Simulation summary

Q: What does DFT (r2SCAN) give for PdLi2 in P6/mmm?
A: The formation energy is -0.34 eV/atom.

Q: What does DFT (LDA) give for Sn2SSe in Pmn21 (-1% biaxial strain in the (010) plane)?
A: The volume is 24.0 Å³/atom.

Q: What does r²SCAN+rVV10 give for YSeH in P-6m2 (uniaxial strain ε = -1.2% along [11-20])?
A: The computed smallest direct gap is 2.281 eV.

Task: estimate the MACE-MPA-0 (machine-learned potential) result for CuTa in C2/m.
Answer: shear modulus (Hill average) 38.48 GPa and Young's modulus (Hill average) 107.2 GPa

Task: estimate the rev-vdW-DF2 result for Pb2Sc2Se5 in P-3m1 (P-3m1 order with 43% unlike pairs).
Answer: density 6.232 g/cm³, mean distance to the nearest neighbour 2.771 Å, lattice constant a 3.982 Å and lattice constant c 34.89 Å

Q: What does SevenNet-0+D3(BJ) (machine-learned potential) give for orthorhombic Ca2Si in Pnma (-3% uniaxial strain along [010], other dimensions held) (remark: without LO-TO splitting)?
A: The highest zone-center phonon frequency is 268 cm-1.

Task: estimate the hybrid DFT (HSE06) result for ordered Sn0.5Ge1.5SiN4 in Pm (+4.5% shear deformation between [010] and [001]).
Answer: computed smallest direct gap 3.468 eV

Q: What does revPBE give for SnHgN2 in R3m?
A: The formation energy is 0.62 eV/atom.

Task: estimate the rev-vdW-DF2 result for Sc2Ge2Te5 in P-3m1 (+0.8% biaxial strain parallel to (0001)).
Answer: lattice constant a 4.203 Å, lattice constant c 16.96 Å, density 5.588 g/cm³, mean distance to the nearest neighbour 2.924 Å, shortest distance from Sc to its first shell of neighbours 2.849 Å and longest distance from Sc to its first shell of neighbours 3.074 Å

Task: estimate the DFT (PBE) result for ordered Ge0.125Si0.875 in I-42m.
Answer: elastic constant C13 54.14 GPa, elastic constant C33 147.6 GPa, elastic constant C44 73.08 GPa, Poisson's ratio (Hill average) 0.211, Vickers hardness (empirical estimate) 9.227 GPa and longitudinal speed of sound in a polycrystal 7.877 km/s

Task: estimate the r²SCAN+D3(BJ) result for LuS in F-43m.
Answer: density of states within about 0.2 eV of the Fermi level 0.433 states/eV per atom, mean Fermi velocity 6.528 10⁵ m/s and energy relative to the rocksalt structure 436.0 meV/atom

Q: What does PET-OMat-S (machine-learned potential) give for AlNbTiC in P-3m1 (under uniaxial strain of +2.4% in the [1-100] direction, other dimensions fixed)?
A: The energy relative to the unstrained cell is 7.129 meV/atom and the uniaxial stress, positive in tension is 6.460 GPa.

Q: What does DFT (PBEsol) give for In5Ga3 in Pmmm?
A: The longest distance from Ga to its first shell of neighbours is 3.459 Å.

Experiment gives SrSnO3 (Pnma) an optical gap of 4.1 eV (roughly, an indirect gap, at an unstated temperature).
Task: estimate the GW (G₀W₀@PBE) result for cubic SrSnO3 in Pm-3m.
Answer: computed band gap 2.34 eV

Measurements on CuAgSe (Pmmn) at ambient pressure find a volume of 17.57 Å³/atom (diffraction).
Task: estimate the DFT (LDA) result for CuAgSe in Cmcm (pressurized to 20 GPa).
Answer: volume 13.8 Å³/atom

Q: What does DFT (r2SCAN) give for ordered Hf0.25Ti0.75O2 in P-4m2?
A: The volume is 10.1 Å³/atom.

Q: What does GLLB-SC give for ordered Ge0.75Si0.25O2 in P2 (+0.5% biaxial strain parallel to (001))?
A: The mean electron effective mass is 0.31 m_e.

Q: What does DFT (LDA) give for GeGa2Te4 in R3m?
A: The volume is 25.8 Å³/atom.

Task: estimate the PET-OMat-S (machine-learned potential) result for Co2Fe in P-6m2 (+1.2% biaxial strain parallel to (0001)).
Answer: energy relative to the unstrained cell 1.884 meV/atom and mean in-plane stress, positive in tension 0.847 GPa

Task: estimate the DFT (PBE) result for AuNiSnBi in P3m1.
Answer: volume 22.1 Å³/atom

Q: What does SevenNet-l3i5 (machine-learned potential) give for ordered Cd0.5Zn0.5Ga2O4 in F-43m?
A: The longitudinal speed of sound in a polycrystal is 6.282 km/s, the transverse speed of sound in a polycrystal is 3.069 km/s and the elastic Debye temperature is 455.9 K.

Q: What does HSEsol give for In6TeO12 in R-3?
A: The computed smallest direct gap is 2.574 eV.

Task: estimate the DFT (PBE) result for SnAg in Pmmn.
Answer: density of states within about 0.2 eV of the Fermi level 0.396 states/eV per atom and mean Fermi velocity 9.179 10⁵ m/s

Task: estimate the DFT (r2SCAN) result for IrRh in Pmmm.
Answer: density of states within about 0.4 eV of the Fermi level 1.110 states/eV per atom

Q: What does DFT (r2SCAN) give for SnZrBa2O6 in Fm-3m (+1.2% shear deformation between [001] and [110])?
A: The static dielectric constant is 24.3.

Q: What does DFT (r2SCAN) give for SnCuAu2 in P4mm?
A: The density of states within about 0.2 eV of the Fermi level is 0.263 states/eV per atom.

Task: estimate the DFT (PBE) result for CoIrSr2O6 in I4/m.
Answer: density 7.011 g/cm³, mean distance to the nearest neighbour 2.100 Å, lattice constant a 5.561 Å, lattice constant c 8.003 Å and mean distance from the Co site to its 6 nearest neighbours 2.015 Å

In the lab, GeO2 (P42/mnm) shows a band gap of 4.68 eV (rutile).
Task: estimate the PBE0 result for rutile GeO2 in P42/mnm (started as rutile).
Answer: computed band gap 3.52 eV

Q: What does DFT (r2SCAN) give for GeF2 in P2_12_12_1?
A: The mean electron effective mass is 0.98 m_e.

Q: What does DFT (PBE) give for Mn2AsCl in P4mm?
A: The net magnetic moment is 0.00 μB/atom.

Task: estimate the DFT (PBE) result for TiTaC2 in R3m (-1% biaxial strain in the (0001) plane).
Answer: density of states within about 0.2 eV of the Fermi level 0.361 states/eV per atom, mean Fermi velocity 4.860 10⁵ m/s, energy relative to the unstrained cell 2.708 meV/atom and mean in-plane stress, positive in tension -3.159 GPa

Q: What does PET-OMat-S (machine-learned potential) give for ordered Sn0.25Ge0.125Si0.625 in R3m (+2% biaxial strain parallel to (100))?
A: The volume is 25.1 Å³/atom.